Calculated properties

At the rev-vdW-DF2 level, a neutral Mg vacancy defect (site 3 of 3) in Mg3Cd5Te8 (magnesium cadmium telluride) (No. 6) (32-atom cell, μi = μi(pure element)) (remark: doubtful: it includes the strain energy of another functional's geometry) shows a defect formation enthalpy ΔHf of 3.9 eV.
According to HSE06 hybrid DFT, the (11-20) surface of Ti3HfC2As2 (No. 156) (film thickness 8.0 Å) has a calculated bandgap of 0.0 eV.
At the r2SCAN meta-GGA level, the (001) surface of Y2SnTe4 (yttrium tin telluride) (No. 12) (film thickness 13.5 Å) shows an avg. NN distance rNN of 2.928 angstrom, a film thickness measured between the outermost atomic centers of 13.09 angstrom and a separation of the closest pair of atoms of 2.836 angstrom.
At the MACE-MPA-0 (machine-learned potential) level, a neutral O interstitial in MgCdSTe (I212121) (32-atom cell, from the pure elements) shows a defect formation enthalpy ΔHf of -0.9 eV.
At the r2SCAN meta-GGA level, the (100) surface of intermetallic Au2InSn (No. 59) (film thickness 4.2 Å) shows a DOS near EF (about ±0.2 eV) of 0.429 states/eV per atom.
According to r2SCAN meta-GGA, BaGa2Se4 (barium gallium selenide) (No. 66) has a volume of 29 A^3/atom.
At the HSE06+D3(BJ) level, a F-for-O substitution (next to 1 Mg and 3 Sn) in Mg3Sn2ZnO6 (magnesium tin zinc oxide) (No. 6) (on 1 of 24 sublattice sites) shows a calculated largest spacing between adjacent energy levels near the Fermi level of 1.698 eV and a calculated HOMO-LUMO energy gap ΔEHL of 0.000 eV.
According to r²SCAN+D3(BJ)-ATM, Mg2SnZnO4 (magnesium tin zinc oxide) (No. 6) has a calculated largest spacing between adjacent energy levels near the Fermi level of 1.642 eV and a calculated HOMO-LUMO energy gap ΔEHL of 1.642 eV.
At the EV93 level, a neutral native Al interstitial in Sc3ZnAl3Ge2 (scandium zinc aluminum germanide) (No. 157) (27-atom host supercell) shows a DOS near EF (about ±0.4 eV) of 0.461 states/eV per atom.
At the r2SCAN meta-GGA level, a neutral Al vacancy defect (site 1 of 2) in Sc4Al3N7 (scandium aluminum nitride) (No. 12) (42-atom host supercell) (remark: doubtful: the moment doesn't fit the electron count, so bands are partly filled on this k-mesh) shows a total magnetic moment per cell of 1.279 μB and a maximum atom-resolved spin moment of 0.193 μB.
At the GGA-PBEsol level, an In-for-Zn substitution in intermetallic Sc2RuZn2 (No. 139) (on 1 of 10 sublattice sites) shows a DOS near EF (about ±0.4 eV) of 0.425 states/eV per atom.
At the HISS level, the (010) surface of Mg4La2PtAg (Amm2) (11.0 Å film) shows a DOS near EF (about ±0.2 eV) of 0.559 states/eV per atom.
At the BEEF-vdW level, a Ge-for-C substitution in Nb4AlSnC2 (niobium aluminum tin carbide) (No. 187) (on 1 of 8 sublattice sites) shows a substitutional energy of 3.7 eV.
According to GGA-PBEsol, intermetallic MgZrRhIn (No. 216) has an effective mass of electrons of 0.73 m_e.
According to HSE06 hybrid DFT, Ga3Al19In2Sb24 (gallium aluminum indium antimonide) (No. 157) (near configuration) has an a of 7.565 angstrom, a cell parameter along the c axis of 28.78 angstrom and a minimum In–In separation of 4.368 angstrom.
At the HSE06 hybrid DFT level, the (010) surface of SnPbSTe (No. 11) (film thickness 10.8 Å) shows an ionization potential of 4.7 eV.
According to r2SCAN meta-GGA, the (010) surface of MgCdZn2Se4 (magnesium cadmium zinc selenide) (No. 8) (film thickness 8.2 Å) has a calculated bandgap of 2.4 eV.
At the r²SCAN-L level, B substituting for C (site 1 of 4) in Ge11SiC4 (Pm) (1 in 8) (remark: doubtful: it includes the strain energy of another functional's geometry) shows a substitutional energy of -1.3 eV.
At the r²SCAN+rVV10 level, MoPt2SeS4Te (P1) shows a mean separation ⟨d⟩ between sulfur and its 3 closest neighbors of 2.414 angstrom.
According to r²SCAN+rVV10, the (010) surface of intermetallic Ni3CuSn3 (No. 8) (film thickness 10.1 Å) has a work function of 4.6 eV.
At the GAM level, a thin (110)-oriented layer of intermetallic Fe4Ir (parent-cubic {310} orientation, with a thickness of about 9 Å) shows a work function of 3.7 eV.
According to HSE06 hybrid DFT, a thin (110)-oriented layer of Pb3S2I2 (≈12-Å-thick layer, indices in the ordered crystal's lattice basis) has a calculated minimum vertical band gap of 2.355 eV.
According to DFT-LDA, the (110) surface of Y8FeGa2 (C2/m) (14.3 Å film) (remark: doubtful: it includes the strain energy of another functional's geometry) has a specific surface energy of 1.2 J m⁻².
At the r²SCAN+rVV10 level, TiMnTe4 (titanium manganese telluride) (No. 164) shows a DOS near EF (about ±0.4 eV) of 0.463 states/eV per atom, a near-EF spin polarization of 44.58 % and a maximum atom-resolved spin moment of 3.628 μB.
According to r2SCAN meta-GGA, a neutral native Mg interstitial in intermetallic MgInBi (No. 216) (24-atom host supercell) has a displacement d_max of the most displaced host atom of 0.114 angstrom.
At the GGA-PBEsol level, an Ir-for-Co substitution in intermetallic CoPtNi2Al4 (No. 99) (on 1 of 4 sublattice sites) shows a substitutional energy of -0.6 eV.
At the SevenNet-l3i5 (machine-learned potential) level, intermetallic Ta14MoW (No. 65) shows a formation energy of 0.0 eV atom⁻¹.
At the GGA-PBEsol level, intermetallic FeIr2Ni8 (No. 12) shows a DOS near EF (about ±0.4 eV) of 1.365 states/eV per atom, a near-EF spin polarization of -18.84 % and a maximum atom-resolved spin moment of 2.886 μB.
Experimentally, undoped Cu2ZnGeS4 (I-4) has a band gap of 2.07 eV (300 K, optical transmission). According to HSE06 hybrid DFT, Ca substituting for Zn in kesterite Cu2ZnGeS4 (I-4) (1 in 5) has a calculated largest spacing between adjacent energy levels near the Fermi level of 2.021 eV and a calculated HOMO-LUMO energy gap ΔEHL of 2.021 eV.
At the r2SCAN meta-GGA level, a neutral La vacancy (next to 4 La and 12 Ni) in La3ScNi8 (Cm) (36-atom cell) shows a DOS near EF (about ±0.4 eV) of 0.686 states/eV per atom.
Experiment gives SnCoRhMn (F-43m) a saturation moment per atom of 1.208 μB (5 K, SQUID magnetometry). At the DFT-LDA level, quaternary Heusler SnCoRhMn (No. 216) shows a net magnetic moment μ of 1.2 μB/atom.
According to GGA-PBEsol, the (101) surface of MnFe2Al3 (P4/mmm) (8.1 Å film) (remark: doubtful) has a net magnetic moment μ of 0.7 μB/atom.